- Mg2SrH6 (P4/mmm, #123), at 4 GPa: r2SCAN meta-GGA volume 11.7 Å³ per atom
- zirconium monosulfide (ZrS) (P-62m, #189): OFR2 volume 19.5 Å³ per atom; vs experiment: ZrS (P4/nmm): volume 19.88 Å³/atom (diffraction)
- TlSrClBr2 (P2_1/m, #11): r2SCAN meta-GGA volume 35.0 Å³ per atom
- Na3ClF2 (P-3m1, #164): SOGGA11 volume 19.1 Å³ per atom
- Zn6SeSTe4 (I222, #23): r2SCAN meta-GGA volume 23.6 Å³ per atom
- AlHgSI (P3m1, #156): HSE06+D3 volume 30.6 Å³ per atom
- Ni2MgSb (Immm, #71): GAM volume 14.4 Å³ per atom; vs experiment: Ni2MgSb (Fm-3m): volume 13.84 Å³/atom (diffraction)
- MgS (R3m): vdW-DF-C09 volume 23.2 Å³ per atom; vs experiment: MgS (Fm-3m): volume 17.61 Å³/atom (diffraction)
- Al2NP (R3m, #160): HSE06+D3(BJ) volume 14.5 Å³ per atom
- SnRh2Cr (I4/mmm, #139), +1% uniaxial strain along [110]: r2SCAN meta-GGA volume 15.2 Å³ per atom
- half-Heusler NiYSb: DFT-LDA volume 20.0 Å³ per atom; vs experiment: volume 20.96 Å³/atom (diffraction)
- WMoRh2 (Cmmm): DFT-LDA volume 14.1 Å³ per atom